{"compound": "La4As2SbBi", "space_group": "P2/m", "system": "[100] axis strained uniaxially by -2.4%", "method": "PET-OMAD-S (machine-learned potential)", "volume [Å³/atom]": 32}
{"compound": "MgZn7O8", "space_group": "Cm", "system": "-0.8% biaxial strain in the (100) plane", "method": "rigid-ion Morse (force field)", "volume [Å³/atom]": 12}
{"compound": "zinc-blende CdS", "space_group": "F-43m", "method": "mBEEF", "volume [Å³/atom]": 26, "experiment": "volume = 24.81 Å³/atom (diffraction)"}
{"compound": "CoNi2Sn8", "space_group": "P-1", "method": "MACE-MPA-0 (machine-learned potential)", "volume [Å³/atom]": 22}